DFT results

r²SCAN+D3(BJ) predicts that Cs$_{2}$TlBiBr$_{6}$ in Fm$\bar{3}$m (-2.4% biaxial strain in the (001) plane) has a computed E$_{gap}$ of 1.7 eV.
GW (G0W0@PBE) gives lead bromide in Cmce (+3% biaxial strain in the (001) plane) a computed E$_{g}$^dir of 3.793 eV. Measurements on unstrained PbBr2 (Pnma) find an optical gap of 3.93 eV (8 K, two-photon excitation spectroscopy).
DFT (PBE) gives SrCaSTe in R3m (-2% uniaxial strain along [0001]) an E$_{strain}$ of 2.258 meV/atom and a uniaxial stress (tension positive) of -1.095 GPa.
DFT (PBEsol) gives LuLa4Sc3Si4 in C2/m a unit cell dimension a of 6.097 Å, a b-axis length of 15.95 Å, a c-axis lattice parameter of 6.099 Å, a crystallographic density D$_{x}$ of 5.477 g/cm3, a mean NN distance of 2.968 Å and a conventional unit-cell parameter β of 90.61 °.
PET-OMat-S (machine-learned potential) gives Hf$_{2}$CrN$_{3}$ in P$\bar{3}$m1 (remark: not the ground state) a lowest zone-center optical phonon frequency (negative if imaginary) of 98.18 1/cm.
PET-MAD-S 1.6 (machine-learned potential) predicts that InGaAlP3 in P3m1 has a bulk modulus of 73 GPa.
PET-OMat-S (machine-learned potential) gives SnC$_{5}$Si$_{2}$ in Cm a lowest zone-center optical phonon frequency (negative if imaginary) of 178.0 1/cm.
DFT (PBEsol) gives FeAs4 in C2/c (+4.5% biaxial strain in the (100) plane, other dimensions held) an E$_{strain}$ of 52.91 meV/atom and an average of the two in-plane principal stresses (tension taken as positive) of 9.515 GPa.
DFT (PBE) predicts that ordered In$_{0.5}$Al$_{0.5}$N in P3m1 (on the lattice of ScAlN2) has a single-crystal elastic constant C33 of 307.1 GPa, a single-crystal elastic constant C44 of 57.74 GPa, a Poisson's ratio (Voigt–Reuss–Hill average) of 0.343, a polycrystalline longitudinal elastic wave velocity v$_{l}$ of 7.048 km s⁻¹, a transverse acoustic velocity v$_{T}$ in polycrystalline form of 3.448 km s⁻¹ and a Debye characteristic temperature from elastic data of 495.9 K.
PET-OMat-S (machine-learned potential) predicts that ordered GaP$_{0.5}$As$_{0.5}$ in Cm has a V/N of 22 Å3/atom.
DFT (PBE) predicts that PZT 50/50 in Amm2 (+2.25% biaxial strain in the (001) plane) has a hole conductivity effective mass (directional harmonic mean) of 0.611 m₀.
TPSS predicts that Hg$_{2}$Bi in Fd$\bar{3}$m has a N(E) within ~0.2 eV of E$_{F}$ of 0.513 states/eV per atom.
PBE+D3(BJ) predicts that CdPTe3 in C2/m (-0.75% uniaxial strain along [100]) has a V/N of 30 Å3/atom.
DFT (PBEsol) predicts that a sheet of LiO4Cl has an IP of 8.0 eV.
PET-OMAD-S+D3(BJ) (machine-learned potential) predicts that 2H-AgInO2 in P63/mmc (-3% biaxial strain in the (0001) plane) has a V/N of 14 Å3/atom. As measured, unstrained AgInO2 (R-3m) has a volume of 14.63 Å³/atom (diffraction).
DFT (PBE) gives In$_{2}$NP in P3m1 a V/N of 21 Å3/atom.